Simulation summary

Crystal; Space group; measured; Functional; Cell volume per atom [A^3/atom]
Zr6RhS2 (zirconium rhodium sulfide); No. 58; -; r²SCAN; 19.5
Cs2OsF6 (cesium osmium fluoride); No. 164; -; r²SCAN; 18.8
Ag2Zn5Ga; I4mm; -; r²SCAN; 15.3
AgCdInF6; P42nm; -; r²SCAN; 15.6
C18H12Cl2N2O; No. 2; -; r2SCAN+rVV10; 10.6
Y3ZrS6 (yttrium zirconium sulfide); No. 148; -; r²SCAN; 24.8
Ni2RhTe4; P-1; -; r²SCAN; 21.6
intermetallic Fe2Ni8Ir; No. 12; -; r²SCAN; 11.2
KFeTiS3 (potassium iron titanium sulfide); No. 63; -; r²SCAN; 20.5
PbIn2NpCl8 (lead indium neptunium chloride); No. 10; -; r2SCAN+rVV10; 31.2
intermetallic Sc8FeSn2; No. 71; -; r²SCAN; 22.0
CeSbTe; No. 129; CeSbTe (Pnma): volume 30.15 Å³/atom (diffraction); r2SCAN+rVV10; 29.9
Rb2LiSb (rubidium lithium antimonide); No. 63; -; r2SCAN+rVV10; 38.6
Hf2Rh5GaB2 (hafnium rhodium gallium boride); No. 127; -; r²SCAN; 13.3
SrGa2I4; C2/m; -; r2SCAN+rVV10; 40.4
LiPmTe2 (lithium promethium telluride); No. 166; -; r2SCAN+rVV10; 29.7
Bi3Te2Se2; C2/m; -; r2SCAN+rVV10; 32.8
Ti6IrSe2 (titanium iridium selenide); No. 189; -; r²SCAN; 16.2
TlH2PO4; No. 14; volume 13.16 Å³/atom (diffraction); r²SCAN; 12.8
NiPt(NH3)4(C2O4)2·4H2O; No. 23; -; r2SCAN+U+rVV10; 8.9
Bi2Te3 (bismuth telluride); No. 62; Bi2Te3 (R-3m): volume 33.95 Å³/atom (diffraction); r2SCAN+rVV10; 35.1
intermetallic La2ScPd4Al3; No. 115; -; r²SCAN; 20.5
Li2Pb2WO6 (lithium lead tungsten oxide); No. 147; -; r2SCAN+rVV10; 14.8
Rh3Sn2Ge (rhodium tin germanide); No. 63; -; r²SCAN; 17.7